DFT-HSE06 gives tetragonal PtAuAgZn (P4mm) an elastic constant C13 of 121.3 GPa, an elastic constant C33 of 162.8 GPa, an elastic constant C44 of 55.57 GPa, a Poisson's ratio (Hill average) of 0.355, a longitudinal speed of sound in a polycrystal of 3.660 km/s and a transverse speed of sound in a polycrystal of 1.733 km/s.
DFT-PBEsol predicts that Zr2InMg (P4/mmm) has an elastic constant C13 of 65.44 GPa, an elastic constant C33 of 104.2 GPa, an elastic constant C44 of 70.49 GPa, a Drude plasma energy (mean over directions) of 4.035 eV, a Drude plasma energy (in the basal plane) of 4.609 eV and a Drude plasma energy (along c) of 2.523 eV.
DFT-PBEsol predicts that TlGeI3 (R-3) has an elastic constant C13 of 15.87 GPa, an elastic constant C33 of 25.86 GPa, an elastic constant C44 of 7.32 GPa, a Poisson's ratio (Hill average) of 0.378, a longitudinal speed of sound in a polycrystal of 2.025 km/s and a transverse speed of sound in a polycrystal of 0.896 km/s.
HSE12s gives tetragonal Y2CuAl (P4/mmm) an elastic constant C13 of 48.18 GPa, an elastic constant C33 of 109.9 GPa, an elastic constant C44 of 50.56 GPa, a Poisson's ratio (Hill average) of 0.238, a longitudinal speed of sound in a polycrystal of 4.946 km/s and a transverse speed of sound in a polycrystal of 2.899 km/s.
DFT-PBEsol predicts that rhombohedral MgCdZn2O4 (R3m) has an elastic constant C13 of 95.36 GPa, an elastic constant C33 of 198.5 GPa, an elastic constant C44 of 23.14 GPa, a Poisson's ratio (Hill average) of 0.386, a longitudinal speed of sound in a polycrystal of 5.536 km/s and a transverse speed of sound in a polycrystal of 2.389 km/s.
DFT-PBEsol predicts that YZrC2 (P4/mmm) has an elastic constant C13 of 89.64 GPa, an elastic constant C33 of 363.4 GPa, an elastic constant C44 of 105.2 GPa, a Drude plasma energy (mean over directions) of 5.747 eV, a Drude plasma energy (in the basal plane) of 5.802 eV and a Drude plasma energy (along c) of 5.637 eV.
DFT-PBEsol predicts that tetragonal SrCa2Al (P4/mmm) has an elastic constant C13 of 15.53 GPa, an elastic constant C33 of 33.81 GPa, an elastic constant C44 of 15.79 GPa, a Drude plasma energy (mean over directions) of 3.703 eV, a Drude plasma energy (in the basal plane) of 3.563 eV and a Drude plasma energy (along c) of 3.969 eV.
SG4 gives tetragonal CsRbNa2S2 (P4mm) an elastic constant C13 of 17.14 GPa, an elastic constant C33 of 32.52 GPa, an elastic constant C44 of 9.93 GPa, a Poisson's ratio (Hill average) of 0.280, a longitudinal speed of sound in a polycrystal of 3.436 km/s and a transverse speed of sound in a polycrystal of 1.901 km/s.
DFT-PBEsol predicts that rhombohedral Mg4ZnS5 (R3m) has an elastic constant C13 of 40.53 GPa, an elastic constant C33 of 104.2 GPa, an elastic constant C44 of 16.40 GPa, a Poisson's ratio (Hill average) of 0.351, a longitudinal speed of sound in a polycrystal of 5.979 km/s and a transverse speed of sound in a polycrystal of 2.862 km/s.
DFT-r2SCAN predicts that Ga4PAs2Sb (P-42m) has an elastic constant C13 of 48.64 GPa, an elastic constant C33 of 111.8 GPa, an elastic constant C44 of 57.24 GPa, a Poisson's ratio (Hill average) of 0.233, a Vickers hardness (empirical estimate) of 6.887 GPa and a longitudinal speed of sound in a polycrystal of 5.056 km/s.
BEEF-vdW predicts that trigonal ScAlWO6 (P-31c) has an elastic constant C13 of 99.14 GPa, an elastic constant C33 of 216.1 GPa, an elastic constant C44 of 82.32 GPa, a Poisson's ratio (Hill average) of 0.276, a longitudinal speed of sound in a polycrystal of 6.966 km/s and a transverse speed of sound in a polycrystal of 3.876 km/s.
DFT-PBEsol predicts that HfIn2Zn (I-4m2) has an elastic constant C13 of 56.66 GPa, an elastic constant C33 of 142.4 GPa, an elastic constant C44 of 45.48 GPa, a Poisson's ratio (Hill average) of 0.291, a longitudinal speed of sound in a polycrystal of 3.924 km/s and a transverse speed of sound in a polycrystal of 2.130 km/s.
DFT-HSE06 gives tetragonal CrRh (P4/mmm) an elastic constant C13 of 183.5 GPa, an elastic constant C33 of 516.0 GPa, an elastic constant C44 of 194.4 GPa, a Poisson's ratio (Hill average) of 0.253, a longitudinal speed of sound in a polycrystal of 7.183 km/s and a transverse speed of sound in a polycrystal of 4.132 km/s.
DFT-PBEsol predicts that tetragonal Al4PAs3 (I-42m) has an elastic constant C13 of 57.39 GPa, an elastic constant C33 of 112.5 GPa, an elastic constant C44 of 53.22 GPa, a Poisson's ratio (Hill average) of 0.271, a Vickers hardness (empirical estimate) of 6.175 GPa and a longitudinal speed of sound in a polycrystal of 6.201 km/s.
DFT-r2SCAN gives trigonal AuGeP (P3m1) an elastic constant C13 of 85.52 GPa, an elastic constant C33 of 156.6 GPa, an elastic constant C44 of 22.60 GPa, a Poisson's ratio (Hill average) of 0.366, a longitudinal speed of sound in a polycrystal of 3.919 km/s and a transverse speed of sound in a polycrystal of 1.804 km/s.
DFT (LDA) predicts that tetragonal CuGa3P2Se2 (P-4m2) has an elastic constant C13 of 67.35 GPa, an elastic constant C33 of 121.7 GPa, an elastic constant C44 of 52.73 GPa, a Poisson's ratio (Hill average) of 0.294, a longitudinal speed of sound in a polycrystal of 5.299 km/s and a transverse speed of sound in a polycrystal of 2.863 km/s.
HSE06+D3(BJ) gives trigonal TiSn2S3Se3 (P3m1) an elastic constant C13 of 15.44 GPa, an elastic constant C33 of 46.05 GPa, an elastic constant C44 of 14.89 GPa and a Poisson's ratio (Hill average) of 0.232.
DFT-PBEsol gives tetragonal CdYSn2 (P4/mmm) an elastic constant C13 of 48.48 GPa, an elastic constant C33 of 105.7 GPa, an elastic constant C44 of 27.75 GPa, a Poisson's ratio (Hill average) of 0.332, a longitudinal speed of sound in a polycrystal of 3.627 km/s and a transverse speed of sound in a polycrystal of 1.819 km/s.
DFT-PBEsol gives tetragonal Cd5S2SeTe2 (I-4m2) an elastic constant C13 of 44.01 GPa, an elastic constant C33 of 59.08 GPa, an elastic constant C44 of 20.94 GPa, a Poisson's ratio (Hill average) of 0.362, a longitudinal speed of sound in a polycrystal of 3.579 km/s and a transverse speed of sound in a polycrystal of 1.663 km/s.
DFT-HSE06 predicts that hexagonal YAlCO (P63mc) has an elastic constant C13 of 104.2 GPa, an elastic constant C33 of 285.9 GPa, an elastic constant C44 of 116.0 GPa, a Poisson's ratio (Hill average) of 0.227, a longitudinal speed of sound in a polycrystal of 8.325 km/s and a transverse speed of sound in a polycrystal of 4.945 km/s.
DFT-PBEsol predicts that tetragonal NbAuIn2 (P4/mmm) has an elastic constant C13 of 105.9 GPa, an elastic constant C33 of 183.0 GPa, an elastic constant C44 of 62.33 GPa, a Drude plasma energy (mean over directions) of 4.240 eV, a Drude plasma energy (in the basal plane) of 4.197 eV and a Drude plasma energy (along c) of 4.323 eV.
DFT-HSE06 gives tetragonal VCrW (I4mm) an elastic constant C13 of 168.1 GPa, an elastic constant C33 of 480.7 GPa, an elastic constant C44 of 97.95 GPa, a Poisson's ratio (Hill average) of 0.310, a longitudinal speed of sound in a polycrystal of 6.046 km/s and a transverse speed of sound in a polycrystal of 3.175 km/s.
DFT-PBEsol predicts that rhombohedral BaPd2Sb (R-3m) has an elastic constant C13 of 30.01 GPa, an elastic constant C33 of 84.35 GPa, an elastic constant C44 of 13.23 GPa, a Drude plasma energy (mean over directions) of 4.639 eV, a Drude plasma energy (in the basal plane) of 5.635 eV and a Drude plasma energy (along c) of 1.035 eV.
DFT-PBEsol gives tetragonal Zr2Ti2PbGa (I4mm) an elastic constant C13 of 91.42 GPa, an elastic constant C33 of 204.7 GPa, an elastic constant C44 of 60.04 GPa, a largest spin moment on one atom of 0.401 μB, a Poisson's ratio (Hill average) of 0.301 and a longitudinal speed of sound in a polycrystal of 4.739 km/s.
DFT-PBEsol predicts that MgZn2Se3 (P63mc) has an elastic constant C13 of 36.64 GPa, an elastic constant C33 of 106.2 GPa, an elastic constant C44 of 16.83 GPa, a Poisson's ratio (Hill average) of 0.334, a longitudinal speed of sound in a polycrystal of 4.337 km/s and a transverse speed of sound in a polycrystal of 2.163 km/s.
DFT-PBEsol gives rhombohedral YAuO2 (R-3m) an elastic constant C13 of 100.9 GPa, an elastic constant C33 of 291.9 GPa, an elastic constant C44 of 8.68 GPa and a Poisson's ratio (Hill average) of 0.395.
DFT-PBEsol gives rhombohedral CsKH2 (R3m) an elastic constant C13 of 4.40 GPa, an elastic constant C33 of 31.55 GPa, an elastic constant C44 of 7.29 GPa, a Poisson's ratio (Hill average) of 0.231, a longitudinal speed of sound in a polycrystal of 2.853 km/s and a transverse speed of sound in a polycrystal of 1.688 km/s.
DFT-PBEsol gives tetragonal VTa2Mo (P4/mmm) an elastic constant C13 of 164.7 GPa, an elastic constant C33 of 331.7 GPa, an elastic constant C44 of 31.95 GPa, a Drude plasma energy (mean over directions) of 7.610 eV, a Drude plasma energy (in the basal plane) of 7.580 eV and a Drude plasma energy (along c) of 7.670 eV.
DFT-PBEsol gives rhombohedral strontium carbonate (R3m) an elastic constant C13 of 31.90 GPa, an elastic constant C33 of 52.74 GPa, an elastic constant C44 of 22.66 GPa, a Poisson's ratio (Hill average) of 0.262, a longitudinal speed of sound in a polycrystal of 5.040 km/s and a transverse speed of sound in a polycrystal of 2.861 km/s. When SrCO3 (Pnma) is measured, the longitudinal speed of sound is 5.3 km/s (isotropic average from Brillouin elastic constants) and the transverse speed of sound is 2.8 km/s (isotropic average from Brillouin elastic constants).
DFT-PBEsol gives tetragonal ScZr2Al (I-4m2) an elastic constant C13 of 58.58 GPa, an elastic constant C33 of 146.7 GPa, an elastic constant C44 of 57.66 GPa, a Drude plasma energy (mean over directions) of 2.649 eV, a Drude plasma energy (in the basal plane) of 2.635 eV and a Drude plasma energy (along c) of 2.677 eV.
DFT-PBEsol predicts that tetragonal Ca2SbH (P4/nmm) has an elastic constant C13 of 16.31 GPa, an elastic constant C33 of 119.3 GPa, an elastic constant C44 of 26.06 GPa, a Poisson's ratio (Hill average) of 0.202, a longitudinal speed of sound in a polycrystal of 4.855 km/s and a transverse speed of sound in a polycrystal of 2.965 km/s.
DFT-PBEsol gives tetragonal Zr2NbAu (P4/mmm) an elastic constant C13 of 114.4 GPa, an elastic constant C33 of 173.3 GPa, an elastic constant C44 of 62.59 GPa, a Drude plasma energy (mean over directions) of 5.104 eV, a Drude plasma energy (in the basal plane) of 5.301 eV and a Drude plasma energy (along c) of 4.687 eV.